crystal	space group	functional	result	experiment
LaNaO$_{2}$	R$\bar{3}$m, #166	DFT-r2SCAN	magnetic moment per atom 0.00 μ_B/atom	-
AuCsI$_{4}$O$_{12}$	I$\bar{4}$, #82	DFT-HSE06	calculated minimum direct band gap 3.39 eV	AuCsI4O12 (C2): band gap 2.6 eV
strained Si:Ga (N_Ga = 4×10¹⁴ cm⁻³, ε = +0.32%)	-	VASP (r²SCAN)	dopant ionization energy 43.2 meV; ⟨r²⟩^(1/2) 2.53 nm	-
NV in diamond (charge state −1, cap: Ge, strain: (+2, +2, +2)%)	-	r²SCAN with broken-symmetry determinants	singlet-minus-triplet energy difference 0.16 eV	-